Calculated properties

## Mg₂ScSn in P4/mmm, tetragonal
HSE06 results
enthalpy of formation: -0.41 eV per atom

## Sb₄S₅ in P2₁, monoclinic
PET-OMAD-S+D3(BJ) (machine-learned potential) results
polycrystalline shear modulus in the Voigt-Reuss-Hill approximation: 14.02 GPa
polycrystalline Young's modulus (Hill): 35.17 GPa
VRH Poisson's ratio: 0.255

## cubic BAs in F4̄3m, cubic, at 3 GPa
DSH results
theoretical min. direct gap: 4.243 eV
experimental value: BAs (F-43m) at ambient pressure: smallest direct gap 4.12 eV (298 K, ellipsometry)

## TlInCd₂F₄Cl₂ in I4mm, tetragonal, at 1 GPa
r²SCAN results
static k value: 23.4

## K₂CaH₃F in Immm, orthorhombic, -1% biaxial strain in the (001) plane
HSE06 results
longest H–neighbour distance in the first coordination sphere: 2.303 Å
strain perpendicular to the (001) plane: 0.555 %

## Pr₂Cu₂GeSn in P6̄m2, hexagonal
SevenNet-l3i5 (machine-learned potential) results
remark: without LO-TO splitting
top zone-centre optical mode: 205 cm^-1

## LaPbO2Br in I4mm, +2% biaxial strain in the (001) plane, other dimensions held
r²SCAN results
mean nearest-neighbor separation: 2.590 Å
minimum distance from Pb to its nearest neighbors: 2.399 Å
longest Pb–neighbour distance in the first coordination sphere: 2.399 Å

## Ti₂ZnSn in P4/mmm, tetragonal
r²SCAN results
in-plane ρλ product: 10.06 10⁻¹⁶ Ω m²
c-axis resistivity–mean free path product: 18.52 10⁻¹⁶ Ω m²

## ZrRhPdPt in Pmmm, orthorhombic
HSE06 results
bulk modulus K: 221 GPa

## TaWMoAs₃ in R3, rhombohedral
GGA-PBEsol results
minimum optical phonon frequency ω_min at the Γ point (imaginary modes negative): 119.2 cm^-1

## B2 CoAl in Pm-3m, +2.4% shear strain between [110] and [001]
HSE06 results
remark: without LO-TO splitting
top zone-centre optical mode: 360 cm^-1

## HfPtNiZn in Imm2
HSE12s results
average volume per atom: 15.2 A^3/atom

## TiRhZn in C2/c
GGA-PBEsol results
mean density of states in a window of roughly ±0.2 eV centred on EF: 0.625 states/eV per atom
polycrystalline shear modulus in the Voigt-Reuss-Hill approximation: 59.14 GPa
polycrystalline Young's modulus (Hill): 159.1 GPa
VRH Poisson's ratio: 0.345
longitudinal wave speed cL in a polycrystal: 5.436 km s⁻¹
transverse elastic wave velocity in the polycrystal: 2.643 km s⁻¹

## RuPt₃ in Pm3̄m, cubic
PET-OMat-S (machine-learned potential) results
minimum optical phonon frequency ω_min at the Γ point (imaginary modes negative): 113.8 cm^-1

## CaZnAl₆ in P4/mmm, tetragonal
LAK results
average volume per atom: 19.8 A^3/atom

## BeCdSe₂ in Cm, monoclinic, -2.25% biaxial strain in the (010) plane
r²SCAN results
average volume per atom: 21.7 A^3/atom

## Pb₃O₄ in Pbam, orthorhombic, +4.5% uniaxial strain along [010]
r²SCAN results
longest O–neighbour distance in the first coordination sphere: 2.574 Å
mean lateral strain ε_lat: -0.773 %

## Li₄OI₂ in I4/mmm, tetragonal
r²SCAN results
enthalpy of formation: -1.68 eV per atom

## Nb₂CSb in R3̄m, rhombohedral
MS1 results
mean density of states in a window of roughly ±0.2 eV centred on EF: 0.683 states/eV per atom
avg. Fermi velocity vF: 4.438 10⁵ m/s

## HfSiO4 in I41/amd, +3% biaxial strain in the (001) plane
MACE-MPA-0+D3(BJ) (machine-learned potential) results
average volume per atom: 11.3 A^3/atom
experimental value: unstrained HfSiO4 (I41/amd): volume 10.73 Å³/atom (diffraction)

## triclinic CaGe₂O₅, +2% biaxial strain in the (100) plane
TASK results
theoretical min. direct gap: 4.075 eV

## SnSi₃ in P4̄m2, tetragonal, at 0.5 GPa
GFN1-xTB (tight binding) results
average volume per atom: 23.9 A^3/atom

## Nb₂In in I4/mmm, tetragonal
GGA-PBEsol results
minimum optical phonon frequency ω_min at the Γ point (imaginary modes negative): 157.1 cm^-1

## In₇P₆Sb in R3m, rhombohedral
HSE06 results
theoretical band gap: 0.00 eV

## C in R3̄m, rhombohedral, +1.2% uniaxial strain along [0001]
rVV10 results
remark: doubtful: the k-mesh, or the interpolation on it, may be too coarse; without LO-TO splitting
top zone-centre optical mode: 1551 cm^-1
experimental value: unstrained C (diamond, Fd-3m): highest zone-centre phonon 1332 cm⁻¹ (single crystal, T2g, Raman)

## Ga₄AlBN₆ in R3, rhombohedral, -1% uniaxial strain along [0001]
DD-r2SCANH results
theoretical band gap: 4.78 eV

## K₂ThCu₂S₄ in C2/m, monoclinic, at 3 GPa
r²SCAN results
remark: without LO-TO splitting
top zone-centre optical mode: 325 cm^-1

## Cu₃Sb in I4/mmm, tetragonal
vdW-DF-cx results
mean density of states in a window of roughly ±0.2 eV centred on EF: 0.356 states/eV per atom
avg. Fermi velocity vF: 8.794 10⁵ m/s

## MgThBr₆ in C2/m, monoclinic
rVV10 results
enthalpy of formation: -1.90 eV per atom

## Pd₄Au₄Ge in I4/mmm, tetragonal
HSE06 results
enthalpy of formation: -0.18 eV per atom

## Sn₄Se₅S₃ in Cm, monoclinic
WC results
theoretical band gap: 0.40 eV

## Ca₂N₂S in C2/c, monoclinic, +0.8% uniaxial strain along [010]
HSE06 results
remark: doubtful
theoretical min. direct gap: 0.520 eV